* monoclinic C₁₀H₂₄Br₂GeP₂ (C2/c): r2SCAN+rVV10 calculated energy band gap 3.93 eV
* monoclinic Pd₂AuF₈ (C2/m): r2SCAN calculated energy band gap 0.70 eV
* tetragonal Y₂Ni₄RuGe₃ (P-4m2): HSE06 calculated energy band gap 0.00 eV
* monoclinic Ag₂AlTe₃ (Cc): HSE06 calculated energy band gap 0.00 eV
* tetragonal NaSrZn₂F₈ (I-4): HSE06 calculated energy band gap 0.00 eV
* orthorhombic La₃SbN₂ (Pmmn): GW (G₀W₀@HSE06) calculated energy band gap 0.37 eV
* tetragonal Ba₃LaTi₄O₁₂ (P4/mmm): HSE06 calculated energy band gap 0.00 eV
* monoclinic BaNb₂O₆ (C2/m): HSE06 calculated energy band gap 5.00 eV; vs experimental value: BaNb2O6 (C2221): band gap 3.84 eV (powder, diffuse reflectance)
* C8H9NO9Zn (P-1): r2SCAN+rVV10 calculated energy band gap 2.62 eV
* tetragonal Ti₃Pt₄Bi₂Sb₂ (I-42m): r2SCAN calculated energy band gap 0.70 eV
* monoclinic RbLiCd₂Cl₆ (C2/c): r2SCAN+rVV10 calculated energy band gap 3.94 eV
* trigonal YSc₂As₃ (P-3m1): r2SCAN calculated energy band gap 0.00 eV
* monoclinic Na₂Ga₂As₃ (P2₁/c): r2SCAN calculated energy band gap 1.55 eV
* Rb2KTlBr4 (P2/m): HSE06 calculated energy band gap 4.61 eV
* monoclinic NiCoP₄O₁₂ (C2/c): HSE06 calculated energy band gap 5.05 eV
* monoclinic SiTe (Cm): r2SCAN+rVV10 calculated energy band gap 0.64 eV; vs experimental value: SiTe (amorphous): optical gap 1.24 eV (mobility edge to mobility edge transition, pump-probe reflectivity)
* Mg7Al22O40 (Cm): HSE06 calculated energy band gap 5.60 eV
* tetragonal La₂Ni₃PdAs₄ (P-4m2): HSE06 calculated energy band gap 0.00 eV
* cubic MgMn₂Te₄ (Fd-3m): HSE06 calculated energy band gap 0.00 eV
* orthorhombic Sr₃Pt₃Zn (Cmcm): r2SCAN calculated energy band gap 0.00 eV
* cubic CaCu₃Cr₄O₁₂ (Im-3): HSE06 calculated energy band gap 0.00 eV
* monoclinic BaAg₂SiTe₂S₂ (C2): HSE06 calculated energy band gap 1.18 eV
* cubic Rb₂PbBr₆ (Fm-3m): HSE06 calculated energy band gap 0.99 eV
* K2PbNp3S8 (R3m): HSE06 calculated energy band gap 2.25 eV